Calculated properties

Within r2SCAN+rVV10, orthorhombic BaSrHfSnO₆ (space group Pmmm) is found to have a calculated minimum vertical band gap of 4.443 eV.

CaCdF4 (space group P4/mmm) (+0.8% biaxial strain in the (100) plane) was studied in DFT (LDA), where its calculated minimum vertical band gap equals 4.173 eV.

As measured, Ga0.5In0.5P (alloy, F-43m) has a band gap of 1.98 eV. Within DFT-PBE, CuAu-ordered InGaP2 (space group P-4m2) is found to have a calculated minimum vertical band gap of 0.754 eV.

Within HSE06@PBE, cubic Rb₂SiF₆ (space group Fm3̄m) (-1% uniaxial strain along [111]) is found to have a calculated minimum vertical band gap of 9.595 eV.

rhombohedral ordered In₀.₂₅Ga₀.₇₅P (space group R3m) (-1.5% biaxial strain in the (0001) plane) was studied in DFT-HSE06, where its calculated minimum vertical band gap equals 2.085 eV.

CdHfO3 (space group R32) was studied in DFT-PBE, where its calculated minimum vertical band gap equals 2.472 eV.

K5RbS6 (space group Amm2) was studied in PBE+D3, where its calculated minimum vertical band gap equals 1.753 eV.

Within DFT-HSE06, monoclinic WTeO₆ (space group P2₁) is found to have a calculated minimum vertical band gap of 2.715 eV.

HfPtGe (space group F-43m) (on the lattice of TiPtGe) was studied in GW (G0W0 from PBE), where its calculated minimum vertical band gap equals 2.875 eV.

tetragonal Pb₂AlNbO₆ (space group P4/mmm) was studied in DFT-PBE, where its calculated minimum vertical band gap equals 0.934 eV.

Within GW (G0W0 from PBEsol), trigonal CdZn₂S₃ (space group P3m1) (+1.2% biaxial strain in the (0001) plane) is found to have a calculated minimum vertical band gap of 2.177 eV.

A two-dimensional crystal of ordered GaTe₀.₂₅Se₀.₂₅S₀.₅ was studied in B3LYP+D3(BJ)-ATM, where its calculated minimum vertical band gap equals 2.574 eV.

trigonal SnPtS₄ (space group P3m1) was studied in DFT-HSE06, where its calculated minimum vertical band gap equals 2.276 eV.

Within PBEsol0, hexagonal BaInBO₃F₂ (space group P6̄2c) is found to have a calculated minimum vertical band gap of 6.677 eV.

orthorhombic Zn₆S₃SeTe₂ (space group Pmm2) was studied in HSE06@PBE, where its calculated minimum vertical band gap equals 2.089 eV.

As measured, Zn0.8Mg0.2O (alloy, Fm-3m) has a smallest direct gap of 4.73 eV (film, abstract says band gap). Within DFT-r2SCAN, MgZn4O5 (space group Imm2) is found to have a calculated minimum vertical band gap of 1.552 eV.

tetragonal ordered Sn₀.₅Ge₀.₅O₂ (space group I4̄) (on the lattice of SnSiO4) was studied in revPBE, where its calculated minimum vertical band gap equals 2.764 eV.

Within PBE0@PBE, rhombohedral ordered ZnIn₀.₅Al₁.₅O₄ (space group R3̄m) is found to have a calculated minimum vertical band gap of 5.442 eV.

Within GLLB-SC, monoclinic SnSSe (space group Cc) (+1.6% uniaxial strain along [010], other dimensions held) is found to have a calculated minimum vertical band gap of 2.965 eV.

Within DFT-HSE06, cubic ordered Cd₀.₅Zn₀.₅Sc₂O₄ (space group F4̄3m) is found to have a calculated minimum vertical band gap of 4.750 eV.

As measured, unstrained ZnV2O6 (C2/m) has a smallest direct gap of 2.6 eV (powder, diffuse reflectance). monoclinic ZnV₂O₆ (space group C2) (+2.4% biaxial strain in the (001) plane) was studied in PBE0 (remark: doubtful: this method may have relaxed the cell to another structure than the given one), where its calculated minimum vertical band gap equals 4.822 eV.

As measured, unstrained InSe (rhombohedral, R3m) has a smallest direct gap of 1.35 eV. Within HSE06@PBE, 3R-InSe (+2% uniaxial strain along [11-20]) is found to have a calculated minimum vertical band gap of 0.656 eV.

Within PBE0@PBE, orthorhombic AgInSeS (space group I2₁2₁2₁) (on the lattice of AgGaSeS) is found to have a calculated minimum vertical band gap of 2.053 eV.

A two-dimensional crystal of SnPt₃S₈ was studied in DFT-PBE, where its calculated minimum vertical band gap equals 1.780 eV.